Calculations on tetragonal Lu₂SnTe (I4̄2d) with HSE06 yield a calculated band gap of 0.76 eV.
With LDA, we obtain for tetragonal HfRhIn₅ (P4/mmm) (at a pressure of 0.5 GPa) a density of states within about 0.2 eV of the Fermi level of 0.406 states/eV per atom.
With PBEsol, we obtain for orthorhombic MgCd₂Hg₂Te₅ (Imm2) (+1.5% (001) biaxial strain) an energy relative to the unstrained cell of 1.724 meV/atom and a mean in-plane stress, positive in tension of 0.555 GPa.
Calculations on rhombohedral BaAgAl₂ (R3̄m) with PET-OMat-S (machine-learned potential) (remark: without LO-TO splitting) yield a highest zone-center phonon of 256 cm-1.
Calculations on monoclinic C₁₀H₂₄P₂O₄ (C2/m) (+2% strain along [001], no Poisson relaxation) with rVV10 yield an electron effective mass of 2.01 m_e.
Calculations on orthorhombic CTe₂ (Pnma) with r2SCAN+D3(BJ) yield a volume of 34.8 Å³/atom.
Calculations on rhombohedral WRu₄NiAl₂ (R3̄m) with optB88-vdW yield a density of states within about 0.2 eV of the Fermi level of 0.701 states/eV per atom.
Calculations on PuIn3 (P4/mmm) (+1.6% biaxial strain in the (001) plane) with PBEsol (remark: not the ground state) yield a density of states within about 0.4 eV of the Fermi level of 2.041 states/eV per atom, a largest spin moment on one atom of 5.146 μB, an energy relative to the unstrained cell of 3.618 meV/atom and a mean in-plane stress, positive in tension of 1.536 GPa.
With r2SCAN, we obtain for tetragonal PbSnZnSe₃ (I4mm) a calculated band gap of 0.00 eV.
Calculations on tetragonal HfPd (P4/nmm) with PBEsol yield a volume of 17.7 Å³/atom.
With HSE06, we obtain for rhombohedral GdAuAl₄Ge₂ (R3̄m) a calculated band gap of 0.00 eV.
With HSE06, we obtain for orthorhombic CdPb₂ZnO₄ (Imm2) (remark: doubtful: it relaxed to a cell whose proportions differ from the given one's by over 8%) a calculated smallest direct gap of 2.822 eV and a hole mass (harmonic mean over directions) of 1.229 m_e.
Calculations on orthorhombic TaMoPt₈ (Cmmm) with EAM (force field) yield a lowest optical phonon at the zone centre (negative if imaginary) of 54.55 cm⁻¹.
Calculations on cubic WCo₂ (Fd3̄m) (opposite spins on successive (001) layers) with r2SCAN yield a magnetic moment of 0.00 μB/atom.
With r2SCAN+D3(BJ), we obtain for C4H7I2NS2 (Cc) (at 2.5 GPa) a lattice constant a of 15.37 Å, a lattice constant b of 5.713 Å, a lattice constant c of 11.86 Å, a density of 3.102 g/cm³, a mean distance to the nearest neighbour of 1.395 Å and a shortest distance from I to its first shell of neighbours of 2.616 Å. Experimentally, C4H7I2NS2 (Cc) has a = 16.121, b = 5.95, c = 13.105 Å (293 K, X-ray diffraction, on the paper's own axes).
With MACE-MPA-0 (machine-learned potential), we obtain for orthorhombic Ca₄AgTiN₂ (Amm2) a volume of 21.8 Å³/atom.
With rVV10, we obtain for triclinic C₆Al₂Cl₁₀N₂S₄ (P1̄) (at a pressure of 1 GPa) (remark: doubtful) an electron effective mass of 1.70 m_e.
Calculations on BaGe6 (Cmcm) with PBEsol yield a density of states within about 0.4 eV of the Fermi level of 0.295 states/eV per atom.
Calculations on orthorhombic Se (Cmme) with HSE06+D3 yield a volume of 31.4 Å³/atom. As measured, Se (P21/c) has a volume of 28.47 Å³/atom (173 K, diffraction).
With LDA, we obtain for rhombohedral As₂SSe₂ (R3̄m) (at a pressure of 2 GPa) a volume of 20.1 Å³/atom.
With HSE06, we obtain for RhPt2Cu4Ni (I4/mmm) a density of states within about 0.2 eV of the Fermi level of 0.599 states/eV per atom.
Calculations on SnH2F2 (C2/c) with r2SCAN+D3(BJ) (remark: doubtful) yield a calculated band gap of 5.61 eV.
With PBEsol, we obtain for monoclinic Ga₂Al₄P₅As (Cm) (+1% (001) biaxial strain) an electron effective mass of 0.34 m_e.
With PET-OMAD-S (machine-learned potential), we obtain for cubic MoCr₄Al (F4̄3m) (uniaxially strained by +0.75% along [110]) an energy relative to the unstrained cell of 0.451 meV/atom and a uniaxial stress, positive in tension of 1.633 GPa.
With HSE06, we obtain for MnNiP (P4/nmm) a magnetic moment of 1.03 μB/atom.
Calculations on TaNi7 (P-6m2) with HSE06 (remark: doubtful: a missing or small moment may come from starting with too little spin, or none; without LO-TO splitting) yield a highest zone-center phonon of 291 cm-1.
Calculations on rhombohedral Ga₂ScB₂N₅ (R3m) with r2SCAN yield a volume of 9.8 Å³/atom.
With PBEsol, we obtain for tetragonal GdZn₂Ge₂ (I4/mmm) a density of states within about 0.2 eV of the Fermi level of 0.383 states/eV per atom, a spin polarisation near the Fermi level of -20.04 % and a largest spin moment on one atom of 6.742 μB.
Calculations on tetragonal Ni₅InAs (P4/mmm) with r2SCAN yield a density of 8.941 g/cm³, a mean distance to the nearest neighbour of 2.406 Å, a lattice constant a of 3.724 Å, a lattice constant c of 6.472 Å and a mean distance from the In site to its 12 nearest neighbours of 2.631 Å.
With PBEsol, we obtain for Co3In2 (P4/mmm) a magnetic moment of 0.40 μB/atom.
With AM05, we obtain for tetragonal Ti₂MnIr₂CoAl₂ (P4̄m2) a volume of 13.0 Å³/atom.
With r2SCAN, we obtain for Hg6S2Se3Te (Pm) a density of 7.684 g/cm³, a mean distance to the nearest neighbour of 2.633 Å, a lattice constant a of 7.559 Å, a lattice constant b of 4.366 Å, a lattice constant c of 10.69 Å and a β of the conventional cell of 90.13 °.